Simulation summary

With PET-MAD-S 1.6 (machine-learned potential), we obtain for TaWAl$_{2}$N$_{4}$ [P3m1] (remark: without LO-TO splitting) a maximum zone-center phonon frequency (no LO-TO splitting) of 844 cm-1.

With Vashishta (force field), we obtain for 4H-silicon carbide [P6$_{3}$mc] ([1$\bar{1}$00] axis strained uniaxially by +2.4%) (remark: without LO-TO splitting) a maximum zone-center phonon frequency (no LO-TO splitting) of 1037 cm-1. Experiment gives unstrained SiC (3-layer polytype, F-43m) a highest zone-centre phonon of 795 cm⁻¹ (Raman).

With DFT-r2SCAN, we obtain for epsilon-iron monosilicide (remark: without LO-TO splitting) a maximum zone-center phonon frequency (no LO-TO splitting) of 489 cm-1. When it is measured, the highest zone-centre phonon is 436 cm⁻¹ (cubic B20, Raman scattering).

With rSCAN, we obtain for cubic gallium arsenide (remark: without LO-TO splitting) a maximum zone-center phonon frequency (no LO-TO splitting) of 272 cm-1. Experiment gives it a highest zone-centre phonon of 267.5 cm⁻¹ (zone-centre TO phonon).

With PET-OMat-S (machine-learned potential), we obtain for CoNiB$_{2}$ [P4/mmm] (remark: without LO-TO splitting) a maximum zone-center phonon frequency (no LO-TO splitting) of 404 cm-1.

Calculations on SrAl2SnO6 [R32] with MACE-MPA-0 (machine-learned potential) (remark: without LO-TO splitting) yield a maximum zone-center phonon frequency (no LO-TO splitting) of 752 cm-1.

Calculations on wurtzite AlN [P63mc] with DFT (LDA) (remark: without LO-TO splitting) yield a maximum zone-center phonon frequency (no LO-TO splitting) of 730 cm-1. As measured, AlN (F-43m) has a highest zone-centre phonon of 646 cm⁻¹ (film, infrared spectroscopic ellipsometry).

With DFT-r2SCAN, we obtain for cubic magnesium stannide (remark: without LO-TO splitting) a maximum zone-center phonon frequency (no LO-TO splitting) of 224 cm-1. Measurements on Mg2Sn (Fm-3m) find a highest zone-centre phonon of 221 cm⁻¹ (antifluorite, ceramic, 300 K, Raman spectroscopy).

With DFT-PBEsol, we obtain for SnGe$_{2}$SiO$_{8}$ [C2/m] (remark: without LO-TO splitting) a maximum zone-center phonon frequency (no LO-TO splitting) of 816 cm-1.

With GFN1-xTB (tight binding), we obtain for ordered Sn$_{0.5}$Ge$_{0.5}$ [F$\bar{4}$3m] (remark: without LO-TO splitting) a maximum zone-center phonon frequency (no LO-TO splitting) of 229 cm-1.

With PET-OMAD-S (machine-learned potential), we obtain for Y$_{2}$CaSe$_{4}$ [Fd$\bar{3}$m] (remark: without LO-TO splitting) a maximum zone-center phonon frequency (no LO-TO splitting) of 230 cm-1.

With DFT-PBEsol, we obtain for B2 cobalt aluminide (remark: without LO-TO splitting) a maximum zone-center phonon frequency (no LO-TO splitting) of 341 cm-1.

Calculations on HgCdSTe [P$\bar{4}$m2] with PBE+D3(BJ) (remark: without LO-TO splitting) yield a maximum zone-center phonon frequency (no LO-TO splitting) of 246 cm-1.

Calculations on CaBe$_{2}$CS [P3m1] with SevenNet-l3i5 (machine-learned potential) (remark: without LO-TO splitting) yield a maximum zone-center phonon frequency (no LO-TO splitting) of 837 cm-1.

Calculations on LuNbO4 [Cmmm] with DFT-PBE (remark: without LO-TO splitting) yield a maximum zone-center phonon frequency (no LO-TO splitting) of 767 cm-1.

Calculations on TiCrC$_{2}$ [R$\bar{3}$m] with PET-OMat-S (machine-learned potential) (remark: without LO-TO splitting) yield a maximum zone-center phonon frequency (no LO-TO splitting) of 692 cm-1.

With GFN1-xTB (tight binding), we obtain for Ga2Al4NAs5 [P3m1] (remark: without LO-TO splitting) a maximum zone-center phonon frequency (no LO-TO splitting) of 558 cm-1.

Calculations on BaCaHf2O6 [I-42m] with MACE-MPA-0 (machine-learned potential) (remark: without LO-TO splitting) yield a maximum zone-center phonon frequency (no LO-TO splitting) of 771 cm-1.

Calculations on InNa$_{3}$Se$_{2}$ [Pmmm] with DFT-r2SCAN (remark: without LO-TO splitting) yield a maximum zone-center phonon frequency (no LO-TO splitting) of 283 cm-1.

With MACE-MPA-0+D3(BJ) (machine-learned potential), we obtain for LiBiO$_{3}$ (lithium bismuthate) [R$\bar{3}$c] (remark: without LO-TO splitting) a maximum zone-center phonon frequency (no LO-TO splitting) of 654 cm-1.

Calculations on ordered GaAs$_{0.8}$Sb$_{0.2}$ [Cm] with PET-OMat-S (machine-learned potential) (remark: without LO-TO splitting) yield a maximum zone-center phonon frequency (no LO-TO splitting) of 249 cm-1.

With GFN1-xTB (tight binding), we obtain for ordered Ga$_{0.75}$Al$_{0.25}$As [P3m1] (remark: without LO-TO splitting) a maximum zone-center phonon frequency (no LO-TO splitting) of 328 cm-1.

With PET-OMat-S (machine-learned potential), we obtain for SrSnO$_{3}$ (strontium stannate) [Imma] (remark: without LO-TO splitting) a maximum zone-center phonon frequency (no LO-TO splitting) of 697 cm-1.

Calculations on NiAgCu2 [P4/mmm] with MACE-MPA-0 (machine-learned potential) (remark: without LO-TO splitting) yield a maximum zone-center phonon frequency (no LO-TO splitting) of 220 cm-1.